Crystal	Space group	Case	Theory	Remark	Result	experimental value
tetragonal TaCo5Al4	P4/mmm	-	HSE	-	near-Fermi-level density of states (DOS, window half-width ≈ 0.2 eV) 0.176 states/eV per atom	-
orthorhombic Ba3Al2Sn2	Immm	(1 0 0) facet, 6.9-Å-thick slab	PET-OMAD-S (machine-learned potential)	-	specific surface energy 0.68 J/m²	-
wollastonite-type CaGeO3	-	Si replacing Ge (Si_Ge) (site 2 of 3), site fraction 1/6	HSE	-	lattice constant a 7.284 Å; b lattice parameter 7.522 Å; lattice constant c 8.130 Å; mean dopant–neighbour distance over the 4 closest atoms 1.632 Å; atomic volume change ΔΩ/Ω0 -1.422 %	-
Y8CSe3S4	R-3m	La substituting for Y (next to 3 S and 3 Se), 1 in 16	HSEsol	-	near-Fermi-level density of states (DOS, window half-width ≈ 0.4 eV) 0.290 states/eV per atom	-
tetragonal AlZrTaO6	P4_2nm	-	MS0	-	hole effective mass (harmonic mean over directions) 1.972 m_e	-
trigonal SbSe2	P-3m1	nanosheet, 2-layer	LDA	-	work function Φ 5.45 eV	-
tetragonal HfZrTi2N4	P4mm	(1 1 0) facet, 8.8-Å-thick slab	r2SCAN+rVV10	-	specific surface energy 1.77 J/m²	-
tetragonal Nb5W3	P4/mmm	neutral Nb vacancy defect (Vac_Nb) (site 1 of 3), 32-atom supercell, Nb-rich conditions	PET-OMat-S (machine-learned potential)	-	ΔEf 4.82 eV	-
MgGa3	I4/mmm	Li substituting for Ga (site 1 of 2), 16.7% Li	optB88-vdW	-	near-Fermi-level density of states (DOS, window half-width ≈ 0.4 eV) 0.353 states/eV per atom	-
cubic BAs	-	-	MACE-MPA-0 (machine-learned potential)	-	cell volume per atom 13.9 Å3/atom	volume = 13.63 Å³/atom (diffraction)
rhombohedral RhPt4	R-3m	Pd replacing Pt (Pd_Pt) (next to 12 Pt), site fraction 1/28	HSE12s	-	near-Fermi-level density of states (DOS, window half-width ≈ 0.4 eV) 1.079 states/eV per atom	-
YTaO4	Pmn21	(100) surface, 10.6 Å film	HSE	doubtful: the cells may differ in a second way, such as a distortion that only some of them made, so their differences needn't come from the stated change	specific surface energy 0.72 J/m²	-
hexagonal ZrTi6Sb6	P6/mmm	Hf replacing Ti (Hf_Ti), site fraction 1/12	HSE	-	energy of substitution 0.44 eV	-
tetragonal Nb2Cu4AlGa	P4/mmm	-	GGA-PBEsol	-	near-Fermi-level density of states (DOS, window half-width ≈ 0.4 eV) 0.519 states/eV per atom; enthalpy of mixing ΔH_mix from the P4/mmm end members NbCu2Al and NbCu2Ga -2.489 meV per atom	-
AgAl	R-3m	Cd substituting for Al (next to 3 Ag and 9 Al), 1 in 16	HSE	-	energy of substitution 0.55 eV	-
tetragonal Y3Cu	P4/mmm	(1 1 0) facet, 12.2-Å-thick slab	LDA	-	work function Φ 2.43 eV	-
tetragonal IrRh2Ni5	I4/mmm	neutral Ir on the Ni site (Ir_Ni) (next to 2 Ir, 6 Ni and 4 Rh), cell size N_atoms = 32	r²SCAN	-	near-Fermi-level density of states (DOS, window half-width ≈ 0.4 eV) 1.165 states/eV per atom; degree of spin polarisation around EF -39.39 %; total spin moment per cell 23.71 μB; max. atomic spin moment ms 0.992 μB	-
Fe2Co3Pd3	P3m1	-	r²SCAN	-	near-Fermi-level density of states (DOS, window half-width ≈ 0.2 eV) 0.571 states/eV per atom; degree of spin polarisation around EF -51.88 %; Hill shear modulus 59.56 GPa; modulus of elasticity (Hill average) 161.1 GPa; C11 253.0 GPa; C12 159.8 GPa	-
trigonal CeH2P2O6	P-3m1	nanosheet, 1 layer thick	HISS	-	conduction band minimum below the vacuum level 4.44 eV	-
triclinic CuV2O6	P-1	-	WC	-	magnetization M 0.11 μB/atom	-
tetragonal Ta3IrRu3Al	I4mm	-	GGA-PBEsol	doubtful: the cell and its end members may not have kept one structure	enthalpy of mixing ΔH_mix from the P4/mmm end members Ta3Ru4Al and Ta3Ir4Al 32.13 meV per atom	-
Pt3AuZn4	P4/mmm	Fe substituting for Pt (site 2 of 2), 1 in 12	PBEsol+DMFT	-	maximum PM-phase persistent d-shell moment 2.073 μB; max. instantaneous d moment 2.347 μB	-
monoclinic MgMoF5	C2/c	Sc replacing Mg (Sc_Mg), site fraction 1/4	B3LYP	not the ground state; doubtful: the k-mesh, or the interpolation on it, may be too coarse	calculated largest spacing between adjacent energy levels near the Fermi level 1.742 eV; calculated energy of the lowest unoccupied state relative to the highest occupied state 0.284 eV	-
TiNiSi-type TiPtGe	-	(0 1 0) facet, 7.7-Å-thick slab	LDA	doubtful: it includes the strain energy of another functional's geometry	specific surface energy 2.27 J/m²	-
monoclinic Na2LaSbTe2S2	P2/m	-	GGA-PBEsol	-	bulk modulus B0 33 GPa	-
tetragonal Ta6WMo	I4/mmm	-	SevenNet-l3i5 (machine-learned potential)	-	cell volume per atom 17.7 Å3/atom	-
cubic AlSb	-	Mo replacing Al (Mo_Al), site fraction 1/16	HSE	doubtful	calculated largest spacing between adjacent energy levels near the Fermi level 0.850 eV; calculated energy of the lowest unoccupied state relative to the highest occupied state 0.850 eV	undoped AlSb (F-43m): band gap = 1.62 eV (300 K)
monoclinic Pb3S2I2	C2/m	(1 1 0) facet, 12.3-Å-thick slab	GGA-PBEsol	-	ionisation energy 5.36 eV	-
W3Mo4	I4/mmm	neutral Mo vacancy (site 1 of 2), 35-atom cell	r²SCAN	-	average displacement of first-nearest-neighbor atoms away from the defect site -0.016 Å; largest displacement of a host atom 0.027 Å	-
hexagonal LaGa3	P6_3/mmc	-	HSEsol	-	near-Fermi-level density of states (DOS, window half-width ≈ 0.4 eV) 0.250 states/eV per atom	-
orthorhombic Ti4GaN2	Cmcm	-	r²SCAN	-	near-Fermi-level density of states (DOS, window half-width ≈ 0.4 eV) 0.446 states/eV per atom	-
HfPt2Cu	-	(100) slab, ~8 Å thick ({110} of the parent tetragonal lattice)	r²SCAN	-	near-Fermi-level density of states (DOS, window half-width ≈ 0.2 eV) 0.802 states/eV per atom	-